Calculated properties

Formula; Symmetry; System; Theory; Remark; Result; observed
Rb2NaRhI6; P-3m1; -; r²SCAN+D3(BJ); -; "orientationally averaged electronic relative permittivity εr,∞ 3.973; static refractive index n(0) averaged over directions 1.993"; -
α-ZnP2; P43212; -2.25% uniaxial strain along [001]; EV93; -; "orientationally averaged electronic relative permittivity εr,∞ 8.940; static refractive index n(0) averaged over directions 2.990"; unstrained ZnP2 (P41212): refractive index = 3.28 (single crystal, at 632.8 nm, in the basal plane, 293 K)
LiIBr2; P63/mmc; -1% uniaxial strain along [1-100]; DFT-PBEsol; doubtful; "orientationally averaged electronic relative permittivity εr,∞ 5.152; static refractive index n(0) averaged over directions 2.270"; -
CaTiO3; R-3; -; AM05; -; "orientationally averaged electronic relative permittivity εr,∞ 4.743; static refractive index n(0) averaged over directions 2.178; birefringence n∥ − n⊥ relative to the optic axis -0.251"; "CaTiO3 (Pnma): electronic permittivity = 6 (300 K), refractive index = 2.35 (average index); CaTiO3 (perovskite, Pnma): size of the birefringence = 0.017 (at 589 nm)"
SrAcGaO4; I4mm; on the lattice of SrAcAlO4; HLE16; -; "orientationally averaged electronic relative permittivity εr,∞ 3.801; static refractive index n(0) averaged over directions 1.950; birefringence n∥ − n⊥ relative to the optic axis 0.021"; -
Cs3RbPd2TeSe3; P1; -; DFT (r2SCAN); doubtful: the k-mesh, or the interpolation on it, may be too coarse; orientationally averaged electronic relative permittivity εr,∞ 5.970; -
Cs4SeS5; Cm; on the lattice of Fr4SeS5; r²SCAN+D4; -; "orientationally averaged electronic relative permittivity εr,∞ 3.488; static refractive index n(0) averaged over directions 1.868"; -
NaAuI2; P63/mmc; -; DFT (r2SCAN); -; "orientationally averaged electronic relative permittivity εr,∞ 3.300; static refractive index n(0) averaged over directions 1.817; birefringence n∥ − n⊥ relative to the optic axis 0.459"; -
CsLiTeCl6; P312; -; DFT (r2SCAN); -; "orientationally averaged electronic relative permittivity εr,∞ 2.876; static refractive index n(0) averaged over directions 1.696; birefringence n∥ − n⊥ relative to the optic axis -0.116"; -
InCdBiBr4Cl2; C2; -; EV93; -; "orientationally averaged electronic relative permittivity εr,∞ 3.842; static refractive index n(0) averaged over directions 1.960"; -
CsNaLiF3; I4mm; -; AK13; -; "orientationally averaged electronic relative permittivity εr,∞ 1.990; static refractive index n(0) averaged over directions 1.411; birefringence n∥ − n⊥ relative to the optic axis -0.009"; -
RbO; Cmce; -; GAM; -; "orientationally averaged electronic relative permittivity εr,∞ 2.750; static refractive index n(0) averaged over directions 1.658"; -
Mg2AlGa3O8; Cm; -; DFT-PBEsol; -; "orientationally averaged electronic relative permittivity εr,∞ 3.964; static refractive index n(0) averaged over directions 1.991"; -
BaSrC4; P-1; -; DFT (r2SCAN); -; "orientationally averaged electronic relative permittivity εr,∞ 3.373; static refractive index n(0) averaged over directions 1.836"; -
Na3Ag2AuF6; C2/m; -; DFT-PBEsol; -; "orientationally averaged electronic relative permittivity εr,∞ 3.505; static refractive index n(0) averaged over directions 1.872"; -
Ba2LaNbO6; R-3; +1.6% biaxial strain in the (0001) plane; GAM; -; "orientationally averaged electronic relative permittivity εr,∞ 4.820; static refractive index n(0) averaged over directions 2.195; birefringence n∥ − n⊥ relative to the optic axis -0.028"; -
BaO; F-43m; -; DFT-PBEsol; -; "orientationally averaged electronic relative permittivity εr,∞ 3.883; static refractive index n(0) averaged over directions 1.970; birefringence n∥ − n⊥ relative to the optic axis 0.000"; BaO (Fm-3m): electronic permittivity = 4 (square of refractive index), refractive index = 1.98 (at 589 nm, made by fusion)
Rb4Se3S; P3m1; -; DFT-PBEsol; doubtful; "orientationally averaged electronic relative permittivity εr,∞ 3.889; static refractive index n(0) averaged over directions 1.972"; -
La2SeO5; Aem2; at 4 GPa; r²SCAN+D3(BJ)-ATM; -; "orientationally averaged electronic relative permittivity εr,∞ 3.855; static refractive index n(0) averaged over directions 1.964"; -
CsAuF6; R-3; -; DFT (LDA); -; "orientationally averaged electronic relative permittivity εr,∞ 2.545; static refractive index n(0) averaged over directions 1.595; birefringence n∥ − n⊥ relative to the optic axis 0.009"; -
monoclinic AlNbO4; C2/m; -; r²SCAN+D3(BJ)-ATM; -; "orientationally averaged electronic relative permittivity εr,∞ 3.899; static refractive index n(0) averaged over directions 1.975"; -
MgBeH2F2; C2; -; DFT-PBEsol; -; "orientationally averaged electronic relative permittivity εr,∞ 1.958; static refractive index n(0) averaged over directions 1.399"; -
RbCd2BO3Cl2; R32; -; r²SCAN+D3(BJ); -; "orientationally averaged electronic relative permittivity εr,∞ 2.422; static refractive index n(0) averaged over directions 1.556; birefringence n∥ − n⊥ relative to the optic axis -0.004"; -
MgS; F-43m; -; DFT (r2SCAN); -; "orientationally averaged electronic relative permittivity εr,∞ 3.761; static refractive index n(0) averaged over directions 1.939; birefringence n∥ − n⊥ relative to the optic axis 0.000"; "MgS (B1, Fm-3m): refractive index = 2.271 (at 589 nm); MgS (rock-salt, Fm-3m): electronic permittivity = 5.11"
NaAg2ScCl6; R-3; -2% uniaxial strain along [1-100]; r²SCAN+D3(BJ); -; "orientationally averaged electronic relative permittivity εr,∞ 3.459; static refractive index n(0) averaged over directions 1.860"; -
Sn6SiO8; F-43m; -; DFT (r2SCAN); -; "orientationally averaged electronic relative permittivity εr,∞ 5.018; static refractive index n(0) averaged over directions 2.240; birefringence n∥ − n⊥ relative to the optic axis 0.000"; -
Ag2AlGaSSe3; P1; -; DFT-PBEsol; doubtful; "orientationally averaged electronic relative permittivity εr,∞ 8.046; static refractive index n(0) averaged over directions 2.837"; -
ilmenite-type CdGeO3; -; -; DFT (LDA); -; "orientationally averaged electronic relative permittivity εr,∞ 4.628; static refractive index n(0) averaged over directions 2.151; birefringence n∥ − n⊥ relative to the optic axis 0.029"; -
SrZrAs2O8; C2/m; -; DFT (r2SCAN); -; "orientationally averaged electronic relative permittivity εr,∞ 3.119; static refractive index n(0) averaged over directions 1.766"; -
FrLuTe2; P63/mmc; -; HLE16; -; "orientationally averaged electronic relative permittivity εr,∞ 5.017; static refractive index n(0) averaged over directions 2.240; birefringence n∥ − n⊥ relative to the optic axis -0.201"; -
Sr3Lu2Ag2O5Se2; I4/mmm; on the lattice of Sr3Sc2Ag2O5Se2; DFT-PBEsol; doubtful; "orientationally averaged electronic relative permittivity εr,∞ 6.055; static refractive index n(0) averaged over directions 2.461"; -
Na2PdH6; Fm-3m; +2% uniaxial strain along [001]; DFT (LDA); -; "orientationally averaged electronic relative permittivity εr,∞ 3.626; static refractive index n(0) averaged over directions 1.904; birefringence n∥ − n⊥ relative to the optic axis -0.002"; -